Simulation summary

TaCo2 (Fd-3m), +0.5% biaxial strain in the (111) plane by PBEsol => volume 12.3 Å³ per atom [observed: unstrained TaCo2 (Fd-3m): volume 12.59 Å³/atom (diffraction)]
ordered CuS$_{0.5}$Se$_{0.25}$Te$_{0.25}$ (R3m) by PET-OMAD-S (machine-learned potential) => volume 19.1 Å³ per atom